crystal & space group & system & functional & remark & result & observed \\
\hline
Fr2AgGaF6 & Fm-3m & +1.5% biaxial strain in the (111) plane, other dimensions held & PET-MAD-S 1.6 (machine-learned potential) & - & lowest zone-centre optic mode frequency (negative when imaginary) 55.94 1/cm & - \\
Na2CdSiSe4 & I-42m, #121 & - & MACE-MPA-0 (machine-learned potential) & without LO-TO splitting & highest optical phonon frequency at Γ 385 1/cm & - \\
Sc2YN3 & P2_1/m, #11 & - & LDA & - & calculated band gap 0.00 eV & - \\
BaCoSiO6 & P312, #149 & - & LDA & not the ground state & maximum atom-resolved spin moment 1.050 μ_B & - \\
In2SnI4 & C2/m, #12 & - & MACE-MPA-0 (machine-learned potential) & - & atomic volume 46.6 Å3/atom & - \\
PdIn2 & I4/mcm & - & r2SCAN+SOC & - & atomic volume 20.5 Å3/atom & - \\
rock salt LaSe & - & - & LDA & - & atomic volume 26.7 Å3/atom & volume = 27.60 Å³/atom (diffraction) \\
RbIBr2 & R-3m, #166 & keeping the KIBr2 lattice & r2SCAN & - & static k value 4.9 & - \\
KRhS2 & P-3m1, #164 & - & r2SCAN+D3(BJ)-ATM & - & E_f -1.02 eV/atom & - \\
ordered Al0.5In0.5Se2 & C2/m, #12 & - & PET-OMat-S+D3(BJ) (machine-learned potential) & - & maximum zone-centre vibrational frequency of the computational cell 328.9 1/cm & - \\
ZrAuAl2 & P4/mmm, #123 & - & optB88-vdW & - & atomic volume 17.8 Å3/atom & - \\
BaPtWO6 & P312, #149 & - & PET-OMat-S (machine-learned potential) & - & atomic volume 16.0 Å3/atom & - \\
HfMoS3Te & P3m1, #156 & (0001)-plane biaxial strain: +1.6%, cell clamped out of plane & LDA & - & electronic DOS in a window of about ±0.2 eV centered on the Fermi energy 0.343 states/eV per atom; strain energy 6.631 meV/atom; average in-plane stress (tensile positive) 3.400 GPa & - \\
Y2AuCuGe2 & P3m1, #156 & - & PET-OMAD-S (machine-learned potential) & - & lowest zone-centre optic mode frequency (negative when imaginary) 81.68 1/cm & - \\
Hf2S & P63/mmc & +2.4% uniaxial strain along [11-20] & r2SCAN & - & atomic volume 19.6 Å3/atom & - \\
Cs6OPo2 & P-3m1, #164 & - & r2SCAN+D3(BJ)-ATM & - & atomic volume 43.9 Å3/atom & - \\
ordered ScTe0.5Se1.5 & P1, #1 & (010)-plane biaxial strain: -4.5%, cell clamped out of plane & HSE06 & - & calculated minimum direct band gap 0.966 eV & - \\
hexagonal ZnS & - & ε_[1-100] = -3%, uniaxial & Stillinger-Weber (force field) & - & strain energy 4.106 meV/atom; tension-positive uniaxial stress -2.366 GPa & - \\
Cd3Ag3Al2 & P-62m & - & HSE06 & - & calculated band gap 0.00 eV & - \\
Nb5Pt & Cmmm & - & r2SCAN & without LO-TO splitting & highest optical phonon frequency at Γ 241 1/cm & - \\
Rb2MnBr4 & I4/mmm, #139 & - & MACE-MPA-0 (machine-learned potential) & not the ground state & lowest zone-centre optic mode frequency (negative when imaginary) 39.65 1/cm & - \\
Y7ScO4 & C2, #5 & - & MACE-MPA-0 (machine-learned potential) & - & isotropic shear modulus μ (Hill approximation) 43.20 GPa; Young's modulus (Voigt–Reuss–Hill average) 110.7 GPa; maximum zone-centre vibrational frequency of the computational cell 348.6 1/cm; ΔH_mix relative to Sc2O (I41/amd) and Y2O (I41/amd) 12.60 meV/atom; νH 0.281; vL (polycrystal) 5.237 km s⁻¹ & - \\
Ba2N2Te & C2/m, #12 & - & r2SCAN & - & E_f -1.16 eV/atom & - \\
ScIrCoGa & F-43m, #216 & - & SevenNet-0 (machine-learned potential) & - & isotropic shear modulus μ (Hill approximation) 24.31 GPa; Young's modulus (Voigt–Reuss–Hill average) 69.58 GPa; elastic stiffness coefficient c11 182.3 GPa; elastic stiffness coefficient c12 160.7 GPa; elastic stiffness coefficient c44 41.46 GPa; νH 0.431 & - \\
Pd5Sn7 & I4mm, #107 & ε_[100] = -4.5%, uniaxial & r2SCAN+SOC & - & calculated band gap 0.00 eV & - \\
Ta5Cr & P-3m1, #164 & - & SevenNet-0 (machine-learned potential) & - & bulk modulus B0 187 GPa & - \\
half-Heusler TaPtGa & - & - & PBEsol & - & νH 0.328; vL (polycrystal) 4.637 km s⁻¹; polycrystalline transverse sound velocity 2.345 km s⁻¹; elastic Debye temperature θD 298.9 K & - \\
LuZr3In2 & P-3m1 & - & r2SCAN & - & lowest zone-centre optic mode frequency (negative when imaginary) 67.67 1/cm & - \\
Cs3AuI2 & I4/mmm, #139 & - & HISS+SOC & - & calculated band gap 3.35 eV & - \\
BiAsS & C2/m & at 1 GPa & HSE06+D3(BJ) & doubtful & calculated minimum direct band gap 0.560 eV & - \\
LuSi2NbO8 & I-4, #82 & - & PBEsol & doubtful & CBM effective mass 4.53 m_0 & - \\
CsAgTe & P-6m2, #187 & - & PBEsol & - & lowest zone-centre optic mode frequency (negative when imaginary) 55.64 1/cm & - \\